crystal; space group; system; functional; volume per atom [Å³/atom]; lab value
Ti2CN; No. 164; -; MACE-MPA-0 (machine-learned potential); 10; -
Ru3ZrC; No. 221; at p = 2 GPa; PET-OMat-S (machine-learned potential); 14; -
Pd6GeSi2; No. 174; uniaxial strain ε = +1% along [0001]; DFT-PBE; 15; -
NiPtGeSi; No. 26; biaxial ε_∥ = +1%, (001) plane; DFT-PBEsol; 14; -
W3Re; P2/m; +2% biaxial strain in the (001) plane; EAM (force field); 16; -
Ga5AlN6; No. 157; -; PET-MAD-S 1.6 (machine-learned potential); 11; -
ZrSc2MgO6; No. 14; -; MACE-MPA-0 (machine-learned potential); 11; -
FeCoPtNi5; P4/mmm; -1.2% uniaxial strain along [110]; PET-OMat-S (machine-learned potential); 12; -
Pd2SrAs2; No. 129; -; PET-OMat-S (machine-learned potential); 20; -
hexagonal boron nitride; -; uniaxial strain ε = +1.2% along [11-20]; DFT (LDA); 9; unstrained BN (P63/mmc): volume = 9.04 Å³/atom (diffraction)
CuAu2ClBr2; No. 156; -; DFT (LDA); 19; -
Ca4SbB3O10; Cm; -; DFT-PBE; 13; -
Be3Ni; No. 221; -; DFT-r2SCAN; 8; -
Na6SiO; P-6m2; -; DFT-PBEsol; 22; -
SnCs4S4; No. 215; uniaxial strain ε = +1.5% along [110]; DFT-PBE; 40; -
In2Zn3Si3N8; No. 6; uniaxial strain ε = -1.5% along [100]; DFT-PBEsol; 11; -
V2NaO4; No. 227; -; MACE-MPA-0 (machine-learned potential); 12; V2NaO4 (C2/c): volume = 11.58 Å³/atom (293 K, diffraction)
CrInCa2O5; No. 46; -; PBE+U; 14; -
WTa2C3; No. 12; biaxial ε_∥ = -1%, (001) plane; DFT-PBEsol; 11; -
Ba2NiB6O12; R-3; -; DFT-PBEsol; 11; -
1T-platinum ditelluride; -; -; DFT (LDA); 24; volume = 24.43 Å³/atom (diffraction)
TiHf5N6; No. 123; -; AM05; 11; -
c-boron phosphide; -; -; DFT-PBEsol; 12; volume = 11.77 Å³/atom (diffraction)
magnesium metasilicate perovskite; -; -; rigid-ion Morse (force field); 9; volume = 8.13 Å³/atom (diffraction)